Calculated properties

r²SCAN+rVV10 run on Tb19As7Se18 in P1, #1 finished: mean atomic volume = 27.6 Å3/atom
r²SCAN+rVV10 run on ScSnS2Br in Pnma finished: mean atomic volume = 24.6 Å3/atom
r2SCAN run on Ni11CuB12 in Cm, #8 finished: mean atomic volume = 8.0 Å3/atom
r2SCAN run on TiNbReHg in P4/nmm, #129 finished: mean atomic volume = 17.6 Å3/atom
r2SCAN run on Pd7Se6 in P4/mmm finished: mean atomic volume = 19.0 Å3/atom
LDA run on Rh2Pd2Be3 in I4mm, #107 finished: mean atomic volume = 10.9 Å3/atom
r²SCAN+rVV10 run on Pd6Ge2Bi in P-62c, #190 finished: mean atomic volume = 16.1 Å3/atom
r²SCAN+U run on Ti3SnNb2O13 in P2/m, #10 finished: mean atomic volume = 13.1 Å3/atom
LDA run on bixbyite Dy2O3 finished: mean atomic volume = 14.3 Å3/atom [observed: volume = 15.01 Å³/atom (diffraction)]
r²SCAN+rVV10 run on AgS in Cmcm, #63 finished: mean atomic volume = 21.5 Å3/atom
r²SCAN+rVV10 run on Mg2ThTe4 in Pnma, #62 finished: mean atomic volume = 29.4 Å3/atom
r2SCAN run on InAlN2 in Pmc21, #26 finished: mean atomic volume = 12.8 Å3/atom
r²SCAN+rVV10 run on CuSe in Pbca, #61 finished: mean atomic volume = 17.7 Å3/atom [observed: CuSe (P63/mmc): volume = 19.31 Å³/atom (diffraction)]
r2SCAN run on W2NiPt3 in Pmma, #51 finished: mean atomic volume = 14.5 Å3/atom
r2SCAN run on Cu2SiS3 in P42/mnm, #136 finished: mean atomic volume = 18.2 Å3/atom
r2SCAN run on Ti7TaO16 in P-42m, #111 finished: mean atomic volume = 11.6 Å3/atom
r2SCAN run on Ta2V4O15 in P4/n, #85 finished: mean atomic volume = 12.6 Å3/atom
r2SCAN run on Sc8Ti7N14 in P-1, #2 finished: mean atomic volume = 10.8 Å3/atom
rev-vdW-DF2 run on WBSe3 in R3m finished: mean atomic volume = 18.8 Å3/atom
r²SCAN+rVV10 run on Cs2ZnSnS4 in Fddd finished: mean atomic volume = 31.5 Å3/atom
optB86b-vdW run on BSF in P-3m1, #164 finished: mean atomic volume = 13.9 Å3/atom
r²SCAN+U run on K2MnAlO4 in I-4, #82 finished: mean atomic volume = 14.4 Å3/atom
r2SCAN run on Ca5Si4B30 in Cmmm, #65 finished: mean atomic volume = 11.2 Å3/atom
r²SCAN+rVV10 run on Ba2BiInS5 in Pnma, #62 finished: mean atomic volume = 28.0 Å3/atom [observed: Ba2BiInS5 (Cmc21): volume = 27.36 Å³/atom (293 K, diffraction)]